First-principles data

- RuTaCN (P4/mmm, tetragonal), at the lattice parameters of TaNbCN: r2SCAN mean distance to the nearest neighbour 2.218 Å, mean distance from the Ru site to its 6 nearest neighbours 2.220 Å
- SnHf2SiO8 (I-4m2, tetragonal), ε_biax = +3% in the (001) plane, all other strains zero: LDA energy relative to the unstrained cell 27.73 meV/atom, mean in-plane stress, positive in tension 12.21 GPa
- Cu4AgAs3S4 (Pm, monoclinic): PBE+D3(BJ) calculated band gap 0.00 eV
- AgLaTa2O7 (P4/mmm): PBE calculated smallest direct gap 1.905 eV
- Sn6Cu2Ni3Co (P-3m1, trigonal): r2SCAN formation energy -0.08 eV/atom
- Sn2Cu3Ag3 (Pmm2, orthorhombic), biaxially strained by -1.5% in the (100) plane: PBEsol longest distance from Sn to its first shell of neighbours 2.943 Å, strain normal to the (100) plane 1.760 %
- ThCr2Si2-type Cu2BaS2: PBEsol (remark: without LO-TO splitting) highest zone-center phonon 301 cm-1
- Ga4ScYN6 (Cm, monoclinic), ε_biax = +2.4% in the (001) plane, all other strains zero: PBE+SOC calculated smallest direct gap 2.325 eV
- Co9ErGe2 (I41/amd, tetragonal): PBE lattice constant a 9.739 Å, lattice constant c 6.387 Å
- cubic TaBiBa2O6, biaxially strained by +0.8% in the (001) plane: HSE06 calculated band gap 3.79 eV [measured: TaBiBa2O6 (R-3): band gap 3.2 eV (film, 40 nm, optical absorption)]
- indium monotelluride (Fm-3m, cubic): r2SCAN bulk modulus 46 GPa [measured: bulk modulus 69.7 GPa (6-coordinate)]
- AlCu2Sb (Pmn21, orthorhombic), uniaxial strain ε = -1.5% along [001]: PET-OMat-S (machine-learned potential) energy relative to the unstrained cell 1.190 meV/atom, uniaxial stress, positive in tension -1.606 GPa